In2AlBP4 (Cm) | PBEsol | ΘD (elastic): 391.3 K
CsCNS (Pnma, orthorhombic), Sb replacing S (Sb(S)), with 25% antimony | r2SCAN+D3(BJ)-ATM | cell spin magnetic moment: 1 μ_B | largest on-site spin moment: 0.104 μ_B
2H-tungsten ditelluride, neutral Te vacancy defect (v(Te)), (0001)-oriented, in-plane biaxial strain of +2.4%, supercell size 24 atoms | PBE | calculated maximum bandgap in the neighbourhood of the Fermi energy: 0.320 eV | calculated energy gap between occupied and unoccupied states: 0.320 eV; vs measured: WTe2 (6-layer polytype, Pmn21): band gap 0.03 eV (film, doped, 2 layers, 10 K, ARPES)
SnSTe (P3m1, trigonal), two-dimensional structure, 3L | WC | N(E) within ~0.2 eV of EF: 0.343 states/eV per atom
GeSb2Se4 (R3m, rhombohedral) | rev-vdW-DF2 (remark: doubtful: the gap is so narrow that the bands may be inverted) | average electron effective mass: 0.16 m₀
ZnSiN2 (R-3m) | PBEsol | calculated band gap: 2.23 eV
Ni2GaSb (Pmn21, orthorhombic), (100) surface, film thickness 3.6 Å | LDA | N(E) within ~0.2 eV of EF: 0.813 states/eV per atom
MgZn7S6Se2 (P3m1, trigonal) | r2SCAN | calculated maximum bandgap in the neighbourhood of the Fermi energy: 2.162 eV | calculated energy gap between occupied and unoccupied states: 2.162 eV
CuSnAs2 (I-42d, tetragonal), (110) surface, film thickness 8.2 Å | r2SCAN | N(E) within ~0.2 eV of EF: 0.408 states/eV per atom
Li12Cl9IBr2 (C2/m, monoclinic) | PBE+D3(BJ) | E_f: -1.88 eV atom⁻¹
TaNbC2 (P-6m2, hexagonal), (11-20) surface, film thickness 7.6 Å | PBE | specific surface energy: 2.41 J m⁻²
HfTi2N3 (R32, rhombohedral) | SevenNet-0 (machine-learned potential) | transverse sound velocity vt of the polycrystalline aggregate: 3.841 km/s | ΘD (elastic): 582.4 K
MgCdTiSnO6 (R3, rhombohedral) | PBEsol | average electron effective mass: 0.43 m₀
TaNb2C3 (Immm, orthorhombic), neutral C vacancy defect (v(C)) (site 1 of 2), 30-atom supercell | PBE | N(E) within ~0.4 eV of EF: 0.370 states/eV per atom
Sn2STe (R-3m), Se substituting for S, 1 in 7 | LAK | calculated maximum bandgap in the neighbourhood of the Fermi energy: 0.713 eV | calculated energy gap between occupied and unoccupied states: 0.713 eV
Fe2Ni3 (C2/m, monoclinic) | MACE-MPA-0 (machine-learned potential) | Voigt–Reuss–Hill shear modulus: 82.20 GPa | polycrystalline Young's modulus (Hill): 214.4 GPa | Poisson's ratio (Voigt–Reuss–Hill average): 0.304 | isotropic aggregate VP: 5.888 km/s | transverse sound velocity vt of the polycrystalline aggregate: 3.123 km/s | ΘD (elastic): 462.5 K